First-principles data

When Ge (germanium) (Cmcm, orthorhombic) is calculated with r2SCAN+rVV10, the atomic volume is 24 Å^3/atom. As measured, Ge (Fd-3m) has a volume of 22.64 Å³/atom (298 K, diffraction).

When Fe3Co4Ge (P4/mmm) is calculated with DFT-r2SCAN, the atomic volume is 12 Å^3/atom.

We ran DFT-r2SCAN on MgZnSnIrSbO8 (P21) and found that its atomic volume is 12 Å^3/atom.

We ran r2SCAN+rVV10 on NaSiTe2 (P-1, triclinic) and found that its atomic volume is 32 Å^3/atom.

We ran r2SCAN+rVV10 on ordered RbSe0.25S0.75 (P31m, trigonal) and found that its atomic volume is 35 Å^3/atom.

We ran r2SCAN+rVV10 on CsTh2P3 (P-3m1, trigonal) and found that its atomic volume is 31 Å^3/atom.

When Sb3Te2S (P-3m1) is calculated with r2SCAN+rVV10, the atomic volume is 30 Å^3/atom.

We ran DFT-PBEsol on Cs2SiTe3 (C2/m, monoclinic) and found that its atomic volume is 43 Å^3/atom.

We ran r2SCAN+rVV10 on CsSbN2 (Pbca, orthorhombic) and found that its atomic volume is 20 Å^3/atom.

When La6GeTe5 (P-3m1, trigonal) is calculated with rev-vdW-DF2, the atomic volume is 33 Å^3/atom.

When Cs4HfSeS3 (P-43n) is calculated with r2SCAN+rVV10, the atomic volume is 39 Å^3/atom.

When ordered AlAs0.4375P0.5625 (P2/m, monoclinic) is calculated with DFT-r2SCAN, the atomic volume is 22 Å^3/atom.

When Li2Cu2SiTe3Se (Pmn2_1, orthorhombic) is calculated with DFT-r2SCAN, the atomic volume is 23 Å^3/atom.

When Cu2ThO4 (I4_1/a, tetragonal) is calculated with r2SCAN+U, the atomic volume is 12 Å^3/atom.

We ran DFT-r2SCAN on Mg3Zr9O2 (P321, trigonal) and found that its atomic volume is 20 Å^3/atom.

When In17CmAs6Se36 (P1, triclinic) is calculated with r2SCAN+rVV10, the atomic volume is 27 Å^3/atom.

When In17N12 (P-4m2) is calculated with r2SCAN+rVV10, the atomic volume is 18 Å^3/atom.

We ran DFT-r2SCAN on La6N5F (C2/m, monoclinic) and found that its atomic volume is 18 Å^3/atom.

When SrLaMgSbO6 (Pc, monoclinic) is calculated with DFT-r2SCAN, the atomic volume is 13 Å^3/atom.

When Rb2MgZn2Sn2S8 (C2) is calculated with DFT-r2SCAN, the atomic volume is 25 Å^3/atom.

When Th3SiC (Cmcm, orthorhombic) is calculated with DFT-r2SCAN, the atomic volume is 24 Å^3/atom.

We ran r2SCAN+rVV10 on KAuIn2SeS3 (P3m1, trigonal) and found that its atomic volume is 24 Å^3/atom.

When Cs16W7O29 (P1, triclinic) is calculated with DFT-r2SCAN, the atomic volume is 25 Å^3/atom.

When Ba3Ta3O10 (Cmcm) is calculated with DFT-r2SCAN, the atomic volume is 15 Å^3/atom.